First-principles data

## Ba4SiGeS4Se4 (Pm), -1.5% uniaxial strain along [010]
DD-RSH-CAM results
calculated energy band gap: 3.87 eV

## orthorhombic ZnBeTe2 (Pmn2_1), uniaxially strained by +2.4% along [001], zero transverse strain
DFT (PBEsol) results
frequency of the lowest Γ-point optical mode (negative values denote imaginary frequencies): 52.43 cm⁻¹
average high-frequency dielectric constant: 8.271
static refractive index n(0) averaged over directions: 2.876

## tetragonal AlPdBaSi2 (I-4m2), in the unit cell of CaPdAlSi2
r2SCAN+rVV10 results
density of states N(E) averaged over approximately EF ± 0.2 eV: 0.238 states/eV per atom

## trigonal TiHfO (P3m1)
DFT (r2SCAN) results
theoretical density: 9.747 g/cm³
mean nearest-neighbour (NN) spacing: 2.214 Å
unit cell dimension a: 3.091 Å
c: 4.989 Å
mean distance between the titanium site and the 3 closest atoms: 2.184 Å

## Hf3Au6Zn2Ga (Immm), on the lattice of Hf3Rh6Zn2Ga
DFT (PBEsol) results
remark: without LO-TO splitting
ω_max(Γ): 213 cm⁻¹

## orthorhombic V4N (Cmmm)
PET-OMat-S (machine-learned potential) results
incompressibility: 207 GPa

## trigonal ThMgI6 (P-31m)
HSE06+D3(BJ) results
calculated energy band gap: 3.24 eV

## orthorhombic AlGa2InAs4 (Pmm2), biaxially strained by +1.6% in the (100) plane
SevenNet-0 (machine-learned potential) results
frequency of the lowest Γ-point optical mode (negative values denote imaginary frequencies): 52.11 cm⁻¹

## monoclinic ZrYBa2O6 (C2/m)
DFT (PBEsol) results
θD from the mean sound velocity: 398.9 K

## Li2CuP (F-43m)
r2SCAN+D4 results
electron effective mass m*: 0.59 m_e

## hexagonal Ti2NAs (P6_3/mmc)
PET-OMat-S (machine-learned potential) results
incompressibility: 178 GPa

## LiMg2NTe (P4/mmm)
HLE16 results
average high-frequency dielectric constant: 7.141
static refractive index n(0) averaged over directions: 2.672

## rhombohedral Hg2Cd3SeTe4 (R3m), -2.4% biaxial strain parallel to (10-10), zero out-of-plane strain
HISS results
calculated energy band gap: 1.03 eV

## MoRh3Al2 (P4/mmm)
DFT (r2SCAN) results
frequency of the lowest Γ-point optical mode (negative values denote imaginary frequencies): 117.8 cm⁻¹

## tetragonal Zn3La2Sc (P4/mmm)
PET-MAD-S 1.6 (machine-learned potential) results
remark: without LO-TO splitting
ω_max(Γ): 184 cm⁻¹

## tetragonal lead(II) oxide (I4/m), applied [100]–[001] shear of +1.2%
optB86b-vdW results
calculated energy band gap: 1.30 eV
measured: unstrained PbO (α, P4/nmm): band gap = 1.96 eV (direct)

## tetragonal MnCuAs (P4/nmm)
hybrid DFT (HSE06) results
remark: not the ground state; doubtful: it relaxed to a cell whose proportions differ from the given one's by over 8%
density of states N(E) averaged over approximately EF ± 0.2 eV: 0.162 states/eV per atom
spin polarization near EF: 7.59 %
maximum atom-resolved spin moment: 4.543 μB
measured: MnCuAs (tetragonal Cu2Sb type, P4/nmm): ordered moment = 3.6 μB (film, for Mn, 300 K, neutron diffraction)

## monoclinic KRbCs2Cl4 (P2/m)
DFT (r2SCAN) results
average high-frequency dielectric constant: 2.301
static refractive index n(0) averaged over directions: 1.517

## dehydroxylated pyrophyllite (Al2Si4O11) (P-1)
DD-PBE0 results
calculated lowest direct bandgap: 8.673 eV

## trigonal PtSn2S3Se3 (P3m1), uniaxial strain ∥ [0001]: -2.4%
r2SCAN+D3(BJ) results
E_strain: 1.124 meV atom⁻¹
σ (uniaxial, tension positive): -0.672 GPa

## CuAu-ordered InGaSb2 (P-4m2), 1 + 1 superlattice
DFT (PBEsol) results
direction-averaged lattice contribution to the thermal conductivity at 300 K: 12.50 W/m-K
κL (⊥ c, 300 K): 12.81 W/m-K
lattice thermal conductivity κL along c at 300 K: 11.87 W/m-K
isotopically pure lattice thermal conductivity κ_pure at 300 K, averaged over x, y and z: 12.61 W/m-K
measured: Ga0.5In0.5Sb (alloy, F-43m): thermal conductivity = 0.053 W/(cm K) (polycrystal, 300 K)

## tetragonal magnesium boron nitride (P4/mmm)
DFT (PBEsol) results
elastic stiffness coefficient c33: 267.5 GPa
elastic stiffness coefficient c44: 20.50 GPa
Poisson's ratio from the Hill-averaged bulk and shear moduli: 0.314

## rhombohedral AlGa2Tl2N5 (R3m)
DFT (PBEsol) results
remark: without LO-TO splitting
ω_max(Γ): 728 cm⁻¹

## anatase hafnium oxide (I4_1/amd), uniaxial strain ∥ [001]: +1%
DFT (r2SCAN) results
E_strain: 0.599 meV atom⁻¹
σ (uniaxial, tension positive): 1.531 GPa